compound	symmetry	case	method	mean atomic volume [Å3/atom]	experiment
cubic CeO₂	-	+4.5% [111] uniaxial strain	PBE+D3	13.6	unstrained CeO2 (Fm-3m): volume = 13.20 Å³/atom (diffraction)
Ag3V2CrO6	C2/m	-	PBE+U	12.8	-
B1 ScSb	-	+2% [001] uniaxial strain	LAK	26.8	unstrained ScSb (Fm-3m): volume = 24.87 Å³/atom (diffraction)
Fe₅MnSe₆	P3̄m1	+1.2% isotropic strain within the (0001) plane	MACE-MPA-0 (machine-learned potential)	16.6	-
Cu₉LaMg₂	P6₃/mmc	-	MACE-MPA-0 (machine-learned potential)	15.3	-
ordered Sr₀.₅Ca₀.₅F₂	R3̄m	-	DFT-PBE	15.3	-
Si₄C₃Ge	P3m1	at 4.5 GPa	GFN1-xTB (tight binding)	13.7	-
Sc₂O₂Te	I4/mmm	-	DFT-r2SCAN	16.3	-
GaBP₂	P4̄m2	-	r2SCAN+rVV10	15.6	-
α-Ta₅Si₃	-	-2% isotropic strain within the (110) plane	PET-OMAD-S (machine-learned potential)	15.2	unstrained Ta5Si3 (I4/mcm): volume = 15.76 Å³/atom (diffraction)
VTaC₂	P4/mmm	-	DFT-PBE	10.3	-
Zn₂PbPAs	P4mm	-	PET-OMat-S (machine-learned potential)	24.2	-
LiSi	Immm	-	CHGNet 0.3.0 (machine-learned potential)	20.1	LiSi (I41/a): volume = 15.70 Å³/atom (293 K, diffraction)
ordered Mg₀.₄Zn₀.₆Se₀.₂Te₀.₈	Imm2	-	DFT (LDA)	27.9	-
NbZrHfN₃	P3̄m1	+2% [112̄0] uniaxial strain	DFT-PBE	11.6	-
Cu3Au-type Rh₃Hf	-	at 8 GPa	DFT-r2SCAN	14.5	Rh3Hf (Pm-3m) at ambient pressure: volume = 14.96 Å³/atom (diffraction)
YSc₆N₇	R3̄m	-	DFT-PBEsol	11.6	-
CoSbS	P2₁3	-2.4% isotropic strain within the (001) plane	PW91	16.3	unstrained CoSbS (Pmn21): volume = 17.15 Å³/atom (diffraction)
Ga2AlN3	I-4m2	-	DFT-PBEsol	11.1	-
CuO	P4₂/mmc	+1% isotropic strain within the (001) plane	revPBE	11.8	unstrained CuO (C2/c): volume = 10.11 Å³/atom (diffraction)
MoSiAs	P4/nmm	-	BLYP	16.6	-
Al₃Ga₂InN₆	Cm	-2.4% isotropic strain within the (010) plane	PET-OMat-S (machine-learned potential)	11.5	-
TiScIn₂O₆	I4/m	-	MACE-MPA-0 (machine-learned potential)	12.5	-
PdPtFe₂	I4/mmm	-	EAM (force field)	13.0	-